Calculated properties

beta-BW (space group Cmcm) (uniaxially strained by +1.5% along [001], zero transverse strain) was studied in r²SCAN, where its density of electronic states g(E) within roughly 0.2 eV on either side of the Fermi level equals 0.370 states/eV per atom, its average v<sub>F</sub> equals 6.992 10⁵ m/s, its ΔE vs. the undeformed cell equals 4.026 meV/atom and its σ (uniaxial, tension positive) equals 8.365 GPa. the scandium gallium nitride Sc<sub>2</sub>GaN<sub>3</sub> (space group P-3m1) (ε<sub>biax</sub> = +1% in the (0001) plane, all other strains zero) was studied in HSE, where its calculated bandgap equals 1.89 eV. Mg4SnZnO6 (space group P2/m) (at 4 GPa) was studied in GGA-PBEsol, where its hole conductivity effective mass (directional harmonic mean) equals 1.550 mₑ. Within GGA-PBEsol, the indium gallium aluminum nitride In<sub>6</sub>GaAlN<sub>8</sub> (space group P3m1) (-3% uniaxial strain parallel to [0001]) is found to have a unit-cell edge length a of 6.924 Å, a c of 5.401 Å, a D<sub>calc</sub> of 6.646 g/cc, a mean nearest-neighbour distance of 1.995 Å, a shortest bond length from In to its first coordination sphere of 2.115 Å and a longest center-to-vertex distance in the In coordination polyhedron of 2.166 Å. the silver barium nitride AgBa<sub>3</sub>N (space group P6<sub>3</sub>/mmc) was studied in WC (remark: doubtful: it includes the strain energy of another functional's geometry), where its ΔH<sub>f</sub> equals -0.35 eV per atom. Al<sub>2</sub>As<sub>4</sub>Ga<sub>3</sub>P (space group R3m) was studied in GFN1-xTB (tight binding), where its B<sub>0</sub> equals 61 GPa. Within GGA-PBE, HLiO (space group Pmc2<sub>1</sub>) is found to have a CBM effective mass of 0.55 mₑ. Within GGA-PBE, Hf4PdCd (space group C2/m) (-3% uniaxial strain along [010], other dimensions held) is found to have a calculated bandgap of 0.00 eV. NaYBi6 (space group P4/mmm) was studied in GGA-PBE, where its density of electronic states g(E) within roughly 0.2 eV on either side of the Fermi level equals 0.479 states/eV per atom. A nanosheet of gold chloride AuCl (strained +1% along both in-plane axes) was studied in GGA-PBE (remark: doubtful), where its mean nearest-neighbour distance equals 2.361 Å, its geometric thickness (center to center of the outermost atoms) equals 3.561 Å, its shortest bond length from Cl to its first coordination sphere equals 2.361 Å and its longest center-to-vertex distance in the Cl coordination polyhedron equals 2.361 Å. Within PBE+D3, cubic GeMg<sub>2</sub> (remark: doubtful: the gap is so narrow that the bands may be crossed or inverted) is found to have a calculated bandgap of 0.11 eV. Experimentally, it has a band gap of 0.57 eV (optical indirect gap). Within GGA-PBE, the ruthenium molybdenum nitride RuMoN<sub>2</sub> (space group P-3m1) is found to have a density of electronic states g(E) within roughly 0.2 eV on either side of the Fermi level of 0.865 states/eV per atom and an average v<sub>F</sub> of 3.648 10⁵ m/s. the K-Co-In compound KCo<sub>2</sub>In<sub>9</sub> (space group P6/mmm) (under 2 GPa) was studied in GGA-PBE, where its V/N equals 23.4 Å³ per atom. In experiments on KCo2In9 (P6/mmm) at ambient pressure, the volume is 23.63 Å³/atom (293 K, diffraction). Within DFT-LDA, TaReS2Se2 (space group P-6m2) is found to have a V/N of 18.7 Å³ per atom. the molybdenum iridium germanide MoIrGe<sub>2</sub> (space group P2<sub>1</sub>) (ε<sub>biax</sub> = -2.4% in the (001) plane, all other strains zero) was studied in GGA-PBEsol, where its density of electronic states g(E) within roughly 0.2 eV on either side of the Fermi level equals 0.615 states/eV per atom, its ΔE vs. the undeformed cell equals 26.21 meV/atom and its mean in-plane stress σ<sub>∥</sub> (positive = tensile) equals -12.43 GPa. Within MS2, HLiS (space group Pmc2<sub>1</sub>) (remark: doubtful: it includes the strain energy of another functional's geometry) is found to have a ΔH<sub>f</sub> of -0.86 eV per atom. Measurements on HLiS (phase not stated) find a formation enthalpy of -254.4 kJ/mol. Within GGA-PBEsol, Cd<sub>3</sub>SeTe<sub>2</sub> (space group P3m1) (+2% uniaxial strain parallel to [0001]) (remark: doubtful: the gap is so narrow that the bands may be crossed or inverted) is found to have a calculated E<sub>g</sub>^dir of 0.107 eV. O<sub>2</sub>Si (space group Pna2<sub>1</sub>) (+3% uniaxial strain parallel to [001]) was studied in PW91, where its CBM effective mass equals 0.80 mₑ. In the lab, O2Si (amorphous) shows an electron mass of 0.5 m_e (film, tunnelling effective mass, thermally grown thin oxide, Fowler-Nordheim tunnelling). Within GGA-PBE, the titanium selenide TiSe<sub>2</sub> (space group P4<sub>2</sub>/nmc) (under 2 GPa) (remark: doubtful) is found to have a density of electronic states g(E) within roughly 0.2 eV on either side of the Fermi level of 0.249 states/eV per atom. the titanium oxide TiO<sub>2</sub> (space group P4<sub>2</sub>/nmc) (keeping the HfO<sub>2</sub> lattice) was studied in GW (G0W0 from PBE), where its calculated bandgap equals 2.87 eV. In experiments on unstrained TiO2 (I41/amd), the band gap is 3.4 eV. TiCr3Al2C2 (space group P3m1) was studied in PET-OMat-S (machine-learned potential), where its ΔH<sub>f</sub> equals -0.34 eV per atom. Within GGA-PBE, RuCo5Ni (space group Cm) (+1.2% uniaxial strain along [010]) is found to have a longest center-to-vertex distance in the Ni coordination polyhedron of 2.559 Å and an average transverse strain of -0.369 %. O<sub>6</sub>STe (space group R-3) (under 4.5 GPa) was studied in HSE06@PBE, where its calculated bandgap equals 3.00 eV. Within r²SCAN, the zirconium tungsten molybdenum nitride ZrW<sub>2</sub>MoN<sub>4</sub> (space group P3m1) (uniaxially strained by +3% along [11-20], zero transverse strain) is found to have a density of electronic states g(E) within roughly 0.2 eV on either side of the Fermi level of 0.380 states/eV per atom and a σ (uniaxial, tension positive) of 15.22 GPa.